TM predicts that hexagonal perovskite barium nickelate has a volume of 13.1 Å3/atom. Experimentally, BaNiO3 (P63/mmc) has a volume of 13.20 Å³/atom (diffraction).

TM predicts that Fe at the Co position (site 1 of 3) in intermetallic Co3Pt3Cu [R3m, No. 160] (16.7% Fe) has a D(E) averaged from about 0.4 eV below to about 0.4 eV above E_F of 0.969 states/eV per atom, a spin polarization near E_F of -58.28 %, a M_tot per cell of 14.21 Bohr magnetons and a largest local spin magnetic moment μ_spin of 2.891 Bohr magnetons.

DFT (r2SCAN) predicts that the (100) surface of W5Ag3 [Immm] (8.3 Å film) has a ⟨d_NN⟩ of 2.604 Å, a slab thickness d between the centres of the outermost atoms of 7.151 Å and a min. internuclear distance of 2.480 Å.

EAM (force field) predicts that intermetallic ZrAgAl [P6_3/mmc, No. 194] (remark: doubtful: it relaxed to a cell whose proportions differ from the given one's by over 8%) has a bulk modulus K of 102 GPa.

hybrid DFT (HSE06) predicts that the (110) surface of Ti2VSn [P4/mmm] (7.0 Å film) has an electron work function of 4.61 eV.

DFT-LDA predicts that a sheet of ordered Sb2S0.5Se0.5Te2 [Cm, No. 8] (1 layer) (remark: doubtful: it includes the strain energy of another functional's geometry) has a formation energy from the elements of -0.08 eV per atom.

r²SCAN+SOC gives YIr2B2 (yttrium iridium boride) [Fddd, No. 70] a D(E) averaged from about 0.2 eV below to about 0.2 eV above E_F of 0.425 states/eV per atom.

PET-OMat-S (machine-learned potential) gives a neutral Ge vacancy in Ti4Si3Ge [P2/m] (32-atom cell, from the pure elements) an E_form of 1.94 eV.

hybrid DFT (HSE06) gives intermetallic HfIr2In [I4/mmm, No. 139] a calculated E_gap of 0.00 eV.

DFT (PBEsol) predicts that Pb at the Sn position in intermetallic CaLaPt4Sn2 [P-6m2, No. 187] (1 in 8) has a D(E) averaged from about 0.4 eV below to about 0.4 eV above E_F of 0.505 states/eV per atom.

BEEF-vdW gives the (001) surface of MgIn8 [I4/mmm] (4.9 Å film) a D(E) averaged from about 0.2 eV below to about 0.2 eV above E_F of 0.857 states/eV per atom.

hybrid DFT (HSE06) predicts that a neutral Zn vacancy (site 6 of 6) in Zn3S2Se [Pm] (24-atom cell, from the pure elements) (remark: doubtful: it includes the strain energy of another functional's geometry) has an E_form of 5.05 eV.

DFT (PBEsol) gives the intermetallic TaMo3(001) surface [P4/nmm, No. 129] (12.7 Å film) an electron work function of 4.07 eV.

DFT (PBEsol) predicts that a neutral vacant Sr site (10-fold site) in Sr4Au2N (strontium gold nitride) [I4/mmm, No. 139] (35-atom cell, from the pure elements) has an E_form of 1.87 eV.

DFT (PBEsol) predicts that Sc at the Zr position in ordered Zr0.5Ti0.5F3 [R-3m, No. 166] (1 in 4) has a lattice parameter a of 5.710 Å, a lattice parameter c of 13.97 Å, a doped-site bond distance d_avg, averaged over the 6 nearest neighbours of 2.019 Å and an atomic volume change ΔΩ/Ω_0 of -1.775 %.

DFT-LDA predicts that a (110) film of magnesium metagermanate (MgGeO3) (about 8 Å thick) has an electron affinity χ of 4.62 eV.